First-principles data

Mg2P2Se6 [C2/m, No. 12]; HSE06 hybrid DFT; calculated band gap: 3.03 eV
Rh2Ir2Cu [P-3m1]; r2SCAN meta-GGA; calculated band gap: 0.00 eV
Cd3HgSe8 [R-3, No. 148], hydrogen at an interstitial site (H_i); r²SCAN+rVV10, against HSE06's band edges; defect's donor level, below the conduction-band bottom: 0.90 eV; defect's acceptor level, above the valence-band top: 0.22 eV; defect's deepest level, from the nearer band edge: 0.22 eV; formation energy of interstitial H⁺ at the valence-band top: 1.23 eV
Nb2Be7Li2O11 [R3m, No. 160]; r2SCAN meta-GGA; formation energy: -2.79 eV per atom
Zr21Si6C6N22 [P-3m1, No. 164], compare: mixture; PBEsol against the same mixture relaxed again; energy in PBEsol above the mixture of its competing phases: 19 meV per atom
TaN [Amm2, No. 38]; r2SCAN meta-GGA; density: 14.52 g/cm³; energy above competing phases: 24 meV/atom; cohesive energy: 7.71 eV/atom; states at Fermi level: 0.06 per eV per atom [experiment: TaN (hexagonal, P-62m): density = 14.36 g/cm³ (theoretical (X-ray) density), cohesive energy = 7.8 eV per atom (atomization enthalpy at 298 K, thermochemical cycle)]
Ba3SiTe5 [P4/ncc, No. 130]; HSE06 hybrid DFT; calculated band gap: 1.41 eV
ZnBaSbF [P4/nmm, No. 129]; r²SCAN+rVV10; volume: 23.7 Å³ per atom [experiment: volume = 24.08 Å³/atom (293 K, diffraction)]
Zn2Pt5Mg [I4/mmm, No. 139]; r2SCAN meta-GGA; net magnetic moment: 0.00 μB per atom
Zn6Mg7TlTe7Se7 [R3, No. 146], (02-21) slab; r2SCAN meta-GGA; surface energy: 0.40 J/m²
Si2PS4 [I-4, No. 82]; HSE06 hybrid DFT; net magnetic moment: 0.00 μB per atom
BeZnCd2Te4 [I-4, No. 82]; HSE06+D3; volume: 28.4 Å³ per atom
RuZrRhScTe2 [R3m, No. 160]; DFT (PBEsol); density: 8.15 g/cm³; energy above competing phases: 9 meV/atom
VK2RbO4 [P2_13, No. 198]; r2SCAN meta-GGA; density: 3.20 g/cm³; cohesive energy: 4.66 eV/atom
Ti2Si [I4/mcm, No. 140]; DFT (PBEsol); net magnetic moment: 0.00 μB per atom
Si7C6 [P222_1, No. 17]; r2SCAN meta-GGA; density: 3.07 g/cm³; cohesive energy: 6.24 eV/atom
AgLiGeF6 [P-31c, No. 163]; HSE06 hybrid DFT; volume: 13.5 Å³ per atom
Zn3Rh4V [Im-3m, No. 229]; r2SCAN meta-GGA; formation energy: -0.48 eV per atom
Ti3Hf [P6_3/mmc, No. 194]; r2SCAN meta-GGA; density: 7.19 g/cm³; energy above competing phases: 44 meV/atom; cohesive energy: 5.07 eV/atom; states at Fermi level: 0.88 per eV per atom
Ba4InC6H4 [P-3m1, No. 164]; r²SCAN+rVV10 (remark: the magnetic order is undecided); largest atomic moment: 0.15 μB; magnetisation: 0.02 T; size of the spin polarisation at Fermi level: 27 %; lead of parallel spins over the best other order: 0.0 meV per magnetic atom
Na2Zr7N10 [P21/m], (213) surface; r2SCAN meta-GGA; surface energy: 1.24 J/m²
CuMgBeAlS4 [P21]; r2SCAN meta-GGA; net magnetic moment: 0.00 μB per atom
InZn4NaK2F12 [Imm2, No. 44]; r²SCAN+rVV10; net magnetic moment: 0.00 μB per atom
Li2VCl6 [R-3], orbitals: Cl Li V; r²SCAN+rVV10; exfoliation energy: 12.7 meV/Å²; share of Cl s at the top of a free layer's filled states: 0.00 %; share of Cl p at the top of a free layer's filled states: 35 %; share of Li s at the top of a free layer's filled states: 0.00 %; share of V s at the top of a free layer's filled states: 0.00 %; share of V d at the top of a free layer's filled states: 64 %